Computed values

ScGe (Cmcm) (-0.8% biaxial strain in the (001) plane) was studied in r²SCAN (remark: without LO-TO splitting), where its highest Γ-point phonon frequency equals 270 1/cm. Cu3 Ni1 P4 Ru4 (P-43m, no. 215) (on the lattice of Ru4NiPd3P4) was studied in r²SCAN (remark: doubtful), where its D(E) averaged from about 0.4 eV below to about 0.4 eV above E_F equals 0.431 states/eV per atom. Within r²SCAN, zinc-blende GaSb (F-43m) (+3% biaxial strain in the (110) plane) (remark: without LO-TO splitting) is found to have a highest Γ-point phonon frequency of 215 1/cm. As measured, GaSb (F-43m) has a highest zone-centre phonon of 226 cm⁻¹ (by Raman scattering, on a bulk sample). AlGaSb2O8 (P2) was studied in DD-r2SCANH, where its computed direct gap E_g,dir equals 4.939 eV. Se4 Si1 Sn1 (I-4, no. 82) was studied in PBEsol (remark: doubtful), where its m_e* equals 0.24 m_e. Pd4Si (Cmmm) was studied in r2SCAN+SOC, where its atomic volume equals 15 Å³/atom. Cd3HgSSe3 (Pm) was studied in r2SCAN-L, where its formation enthalpy equals -0.6 eV/atom. Within LDA, disodium tellurate (I4/mmm, no. 139) is found to have a formation enthalpy of -1.6 eV/atom. Experiment gives Na2TeO4 (phase not stated) a formation enthalpy of -313 kcal/mol, or -1.94 eV/atom (298 K).